Computed values

r2SCAN meta-GGA predicts that manganese(II) antimonate in P-31m, #162 has a volume of 12.1 Å³/atom. As measured, MnSb2O6 (P-31m) has a volume of 12.16 Å³/atom (298 K, diffraction).

DFT (PBEsol) gives strontium monoxide in P63/mmc, #194 a volume of 19.8 Å³/atom. When SrO (Fm-3m) is measured, the volume is 17.19 Å³/atom (298 K, diffraction).

r2SCAN meta-GGA gives the hafnium titanium molybdenum silicide Hf2Ti3MoSi4 in Pm, #6 a volume of 15.9 Å³/atom.

DFT (PBEsol) predicts that Pb5Se2Te3 in Immm, #71 has a volume of 31.4 Å³/atom.